Q: What does HSEsol give for MgCdCu2O4 (Pm) (Pm order with 62% unlike pairs)?
A: The largest single-site spin moment (m_max) is 0.800 μB.

Q: What does LDA give for sodium nickel dioxide (NaNiO₂) (Cmcm, No. 63) (spins alternating (010) planes)?
A: The largest single-site spin moment (m_max) is 0.682 μB.
Experiment gives NaNiO2 (monoclinic Jahn-Teller distorted layered structure, C2/m) an ordered moment of 1 μB (powder, for Ni, neutron diffraction).

Task: estimate the PBEsol result for NaS₂V (C2/m, No. 12) (+4.5% biaxial strain in the (001) plane, other dimensions held).
Answer: largest single-site spin moment (m_max) 1.677 μB, E(ε) − E(0) 28.17 meV atom⁻¹ and half-trace of the in-plane stress tensor (compression negative) 5.317 GPa

Q: What does HSE06 give for AlCo₂O₄ (Fd3̄m, No. 227)?
A: The largest single-site spin moment (m_max) is 2.926 μB.